Within PBEsol, nickel in I4/mmm, #139 is found to have a magnetic moment of 0.00 μB/atom. In the lab, Ni (Fm-3m) shows a saturation moment per atom of 0.606 μB (extrapolated to 0 K).
Within LDA, B20 MnSi in P213 is found to have a magnetic moment of 0.36 μB/atom. In experiments on it, the saturation moment per atom is 0.2 μB (cubic B20, single crystal, SQUID magnetometry).
Within PBE, CdNiO2 in R-3m, #166 (+2.4% biaxial strain in the (0001) plane) is found to have a magnetic moment of 0.00 μB/atom.
Within WC, Zr4Fe6AlSb in P-3m1, #164 (spins ferromagnetic) is found to have a magnetic moment of 0.65 μB/atom.
Ni6GaAl in P4/mmm (at 4.5 GPa) was studied in PBE, where its magnetic moment equals 0.19 μB/atom.
Within SCAN, FeCoPtNi in Pmmm (+0.8% biaxial strain in the (001) plane) is found to have a magnetic moment of 1.55 μB/atom. Measurements on unstrained Fe0.25Co0.25Ni0.25Pt0.25 (alloy, Fm-3m) find a saturation moment per atom of 1.464 μB (magnetization isotherm at 50 K).
iron in I4/mmm, #139 (+3.38% shear strain between [110] and [001]) was studied in PBEsol, where its magnetic moment equals 0.00 μB/atom. Experimentally, Fe (bct, I4/mmm) has a saturation moment per atom of 2.2 μB (40 K, 0.8 nm film on MgO(001), Au capped, polarised neutron reflection).
Within PW91, Sr2FePtO6 in P4/mmm, #123 is found to have a magnetic moment of 0.47 μB/atom.
Within r2SCAN, Sr3Co2O5F2 in I4/mmm is found to have a magnetic moment of 0.58 μB/atom.
Within rev-vdW-DF2, VSnSe4 in P-3m1, #164 is found to have a magnetic moment of 0.18 μB/atom.
Within PBE, murdochite-type Ni6MnO8 in Fm-3m (-0.5% uniaxial strain along [110]) (remark: not the ground state) is found to have a magnetic moment of 0.91 μB/atom.
SrMn2As2 in P-3m1, #164 (spins alternating (11-20) planes) was studied in r2SCAN, where its magnetic moment equals 0.00 μB/atom.
Mn2SbBr in P3m1, #156 was studied in HSE06, where its magnetic moment equals 0.00 μB/atom.
lanthanum chromite in Pnma, #62 (spins ferromagnetic) was studied in PBEsol+U, where its magnetic moment equals 0.60 μB/atom.
Co9Pd in Amm2, #38 was studied in PBE, where its magnetic moment equals 1.52 μB/atom.
Within PBEsol, Ni3Fe4 in C2/m, #12 is found to have a magnetic moment of 1.66 μB/atom.